First-principles data

PBEsol run on Ag2NbO6Ta (space group R3) finished: volume = 12 Å³/atom
PBE run on BaMgC2O6 (space group R-3c), at 8 GPa finished: electron effective mass = 1.01 m_e
LDA run on Sc3GaO6 (space group R3), at 8 GPa finished: lattice constant a = 5.144 Å, lattice constant c = 13.57 Å, density = 4.816 g/cm³, mean distance to the nearest neighbour = 1.966 Å, shortest distance from O to its first shell of neighbours = 1.918 Å, longest distance from O to its first shell of neighbours = 2.149 Å
PBE run on GeMoSi3W (space group Amm2), uniaxially strained by -0.75% along [010] finished: energy relative to the unstrained cell = 1.020 meV/atom, uniaxial stress, positive in tension = -3.154 GPa
PBE run on N8Si5Zr (space group I-4) finished: volume = 11 Å³/atom
LDA run on K3Bi2PS6 (space group P-3m1) (remark: doubtful: it includes the strain energy of another functional's geometry) finished: formation energy = -0.7 eV/atom
PBEsol run on N2Zr (space group Fm-3m), at 6 gigapascals finished: lattice constant a = 5.128 Å, density = 5.873 g/cm³, mean distance to the nearest neighbour = 2.221 Å, mean distance from the Zr site to its 8 nearest neighbours = 2.221 Å
B3PW91 run on AlSb (space group F-43m) finished: computed smallest direct gap = 2.413 eV [measured: smallest direct gap = 2.3 eV (zincblende, 0 K, at zone centre)]
LDA (VWN) run on hcp Y (space group P63/mmc) finished: density of states within about 0.2 eV of the Fermi level = 2.021 states/eV per atom, mean Fermi velocity = 2.532 10⁵ m/s
GW (G0W0 from PBE) run on barium aluminum tantalate (Ba2AlTaO6) (space group Fm-3m), initial space group: Fm-3m finished: computed band gap = 5.3 eV
PBEsol run on GeO8Si3 (space group C2/m), +2% (100) biaxial strain, out-of-plane dimension fixed finished: hole mass (harmonic mean over directions) = 1.270 m_e, energy relative to the unstrained cell = 13.40 meV/atom, mean in-plane stress, positive in tension = 13.15 GPa
PET-MAD-S 1.6 (machine-learned potential) run on C2Ge2Si3Sn (space group P3m1) finished: volume = 17 Å³/atom
r²SCAN+rVV10 run on indium monosulfide (InS), free-standing 2D crystal, keeping the InSe lattice finished: electron affinity = 3.7 eV
PBE run on AuC2N2Rb (space group R-3), biaxial ε∥ = +1.6%, (0001) plane finished: lattice constant a = 8.146 Å, lattice constant c = 26.16 Å, density = 3.326 g/cm³, mean distance to the nearest neighbour = 1.625 Å, shortest distance from Rb to its first shell of neighbours = 3.067 Å, longest distance from Rb to its first shell of neighbours = 3.134 Å
PBEsol run on CrHfN3Nb (space group P3m1) (remark: not the ground state) finished: volume = 10 Å³/atom
rVV10 run on palladium diselenide (PdSe2) (space group P6_3/mmc) finished: formation energy = 0.0 eV/atom
r²SCAN+D3(BJ) run on SrCaBr4 (space group P4/nmm), on the lattice of SrPbBr4 finished: computed smallest direct gap = 3.723 eV
SevenNet-0 (machine-learned potential) run on Cu3LiNi3Sn (space group Amm2) finished: shear modulus (Hill average) = 37.50 GPa, Young's modulus (Hill average) = 102.8 GPa, Poisson's ratio (Hill average) = 0.371, longitudinal speed of sound in a polycrystal = 4.728 km/s, transverse speed of sound in a polycrystal = 2.141 km/s, elastic Debye temperature = 309.8 K
PET-OMAD-S (machine-learned potential) run on Sn3Ge3N8 (space group Pm), +1.5% biaxial strain in the (001) plane finished: volume = 14 Å³/atom
PBE run on indium sesquioxide (In2O3) (space group Pbca) finished: electron effective mass = 0.13 m_e [measured: In2O3 (cubic, Ia-3): electron mass = 0.3 m_e]
PBE run on Al10MoW (space group P312), biaxial ε∥ = -1%, (0001) plane finished: volume = 15 Å³/atom
LDA run on InO7ScSi2 (space group C2) finished: hole mass (harmonic mean over directions) = 2.381 m_e
LDA run on AgInCl4 (space group C2/m), +1.5% biaxial strain in the (100) plane finished: lowest optical phonon at the zone centre (negative if imaginary) = 34.30 cm⁻¹
PET-MAD-S 1.6 (machine-learned potential) run on δ-AuSn, biaxial ε∥ = -4.5%, (11-20) plane finished: volume = 22 Å³/atom [measured: unstrained AuSn (P63/mmc): volume = 22.35 Å³/atom (diffraction)]